Lattice constant c: calculated and measured

Th2N2S (P-3m1): measured: 6.92 Å (Ce2O2S type, X-ray diffraction); 6.912 Å (hexagonal La2O3 type) | calculated: r2SCAN 6.953 Å; HSE06 6.922 Å
Ba3BAsO3 (P63/mmc): measured: 13.606 Å (diffraction) | calculated: PBE 13.97 Å
CsCoCl3 (P63/mmc): measured: 6.032 Å (diffraction); 6.03 Å (hexagonal, CsNiCl3 type) | calculated: PBEsol 5.781 Å; PBE 5.939 Å; r2SCAN 5.978 Å
UCoSn (P-62m): measured: 4.001 Å (Fe2P type, X-ray diffraction) | calculated: PBEsol 3.995 Å
TaTe4 (P4/mcc): measured: 6.811 Å (X-ray diffraction); 6.81 Å (powder X-ray diffraction) | calculated: PBEsol 6.776 Å; r2SCAN 6.919 Å; PBE 6.925 Å
KErTe2 (R-3m): measured: 24.27 Å (diffraction) | calculated: PBEsol 24.35 Å
Sb2Se2Te (R3m): measured: 29.495 Å (diffraction) | calculated: r2SCAN+rVV10 29.59 Å; PBE+D3(BJ) 28.6 Å; r2SCAN+D3(BJ) 29.53 Å
3R-WS2 (R3m): measured: 18.45 Å (3R); 18.5 Å (3R) | calculated: PBE+D3(BJ) 18.11 Å; HSE06+D3 18.93 Å; rev-vdW-DF2 18.54 Å
ThNCl (P4/nmm): measured: 6.901 Å (X-ray diffraction) | calculated: r2SCAN 7.01 Å; HSE06 6.985 Å
PtS2 (P-3m1): measured: 5.03 Å (CdI2 type (C6)); 5.02 Å (CdI2 type (C6)); 5.039 Å (diffraction) | calculated: PBE+D3(BJ) 4.664 Å
hP12-WB2 (P63/mmc): measured: 13.879 Å (hexagonal); 13.886 Å (polycrystal, powder XRD); 13.878 Å (W2B5 type, arc-melted, X-ray powder diffraction) | calculated: r2SCAN 13.97 Å; PBEsol 13.95 Å; LDA 13.87 Å
PbAl2Si2O8 (P-3): measured: 7.6 Å (powder XRD) | calculated: HSE06 7.662 Å
Sn3PO4F3 (R3): measured: 4.69 Å (diffraction); 4.627 Å (single crystal, 295 K, single-crystal X-ray diffraction) | calculated: PBEsol 4.623 Å; r2SCAN 4.641 Å; PBE 4.72 Å
Nd2Ni2Cd (P4/mbm): measured: 3.783 Å (diffraction) | calculated: PBE 3.869 Å
CdI2-type MgBr2 (P-3m1): measured: 6.269 Å (hexagonal); 6.26 Å (CdI2 type); 6.296 Å (CdI2 type) | calculated: PBE+D3(BJ) 6.264 Å
NiAs-type PtSn: measured: 5.44 Å (NiAs type (B8)); 5.446 Å (niggliite); 5.43 Å (NiAs type, composition may deviate from nominal) | calculated: PBE 5.511 Å; LDA 5.405 Å; r2SCAN 5.478 Å